Calculated properties

| formula | space group | case | experimental value | theory | remark | result |
|---|---|---|---|---|---|---|
| tetragonal ordered Cd₀.₅Zn₀.₅SnAs₂ | I-4, #82 | under an applied pressure of 3 GPa | - | MACE-MPA-0 (machine-learned potential) | without LO-TO splitting | highest optical phonon frequency at Γ 238 cm-1 |
| rhombohedral AuBiS₂ | R-3m, #166 | - | - | r²SCAN | - | CBM effective mass 0.26 m0 |
| CuInTe2 | I-42d | - | volume = 29.33 Å³/atom (diffraction) | LDA | - | volume per atom 28.4 A^3/atom |
| MgSiO3 | R3c | - | MgSiO3 (bridgmanite (perovskite)): shear modulus = 175 GPa (polycrystal, 298 K, Brillouin scattering); MgSiO3 (phase not stated): Young's modulus = 90 GPa (ceramic) | N12 | - | hole effective mass (harmonic mean over directions) 1.845 m0; G_H 154.9 GPa; isotropic Young's modulus in the Voigt–Reuss–Hill (VRH) scheme 382.9 GPa; elastic tensor component C11 495.9 GPa; elastic tensor component C12 163.4 GPa |
| FeCo2Pd | P4mm | - | - | AM05+SOC | - | total magnetic moment per atom 1.59 μ_B/atom |
| wolframite-type NiMoO₄ | P2/c, #13 | -2% isotropic strain within the (010) plane | unstrained NiMoO4 (C2/m): ordered moment = 1.62 μB (for Ni, 1.5 K, neutron powder diffraction) | GGA-PBEsol | not the ground state | largest atomic spin magnetic moment 1.463 μ_B; strain energy per atom 7.480 meV/atom; average of the two in-plane principal stresses (tension taken as positive) -5.941 GPa |
| monoclinic HgMoO₄ | C2/c, #15 | -1.2% isotropic strain within the (100) plane | - | GGA-PBEsol | - | min. optical phonon freq. at Γ (imag. as negative) 62.30 cm-1; ⟨ε_∞⟩ 5.607; mean long-wavelength refractive index 2.368 |
| rhombohedral NaLaSe₂ | R-3m, #166 | - | - | WC | - | hole effective mass (harmonic mean over directions) 1.149 m0 |
| orthorhombic WIr₅ | Cmmm, #65 | - | - | PET-OMAD-S (machine-learned potential) | - | G_H 214.8 GPa; isotropic Young's modulus in the Voigt–Reuss–Hill (VRH) scheme 533.1 GPa; Poisson's ratio (Voigt–Reuss–Hill average) 0.241; longitudinal sound velocity v_l (polycrystalline) 5.322 km/s; transverse wave speed c_T in a polycrystalline solid 3.108 km/s; Debye characteristic temperature from elastic data 423.3 K |
| tetragonal ordered Mg₀.₂₅Cd₀.₅Zn₀.₂₅S | P-42m, #111 | - | - | GGA-PBEsol | - | Debye characteristic temperature from elastic data 267.4 K |
| monoclinic NiPt₃Al | Cm, #8 | - | - | GGA-PBEsol | - | volume per atom 13.9 A^3/atom |
| MgZr3N | Pm-3m | - | - | MS-PBEl | - | DOS within ~0.2 eV of E_F 0.459 states/eV per atom |
| orthorhombic V₅Ru | Cmmm, #65 | +1.5% isotropic strain within the (100) plane | - | HSE | - | DOS within ~0.2 eV of E_F 0.719 states/eV per atom; strain energy per atom 3.751 meV/atom; average of the two in-plane principal stresses (tension taken as positive) 2.467 GPa |
| SrBaF4 | R-3m | - | - | HSE | - | calculated lowest direct band-gap energy E_dir 8.790 eV |
| trigonal Ga₃NAs₂ | P3m1, #156 | (10-10)-plane biaxial strain: +2.4%, cell clamped out of plane | - | rSCAN | - | DOS within ~0.2 eV of E_F 0.087 states/eV per atom |
| SnO | Pmn21 | -2% biaxial strain in the (001) plane | unstrained SnO (P4/nmm): volume = 18.13 Å³/atom (296 K, diffraction) | LDA | doubtful: it relaxed to a cell whose proportions differ from the given one's by over 8% | volume per atom 16.9 A^3/atom |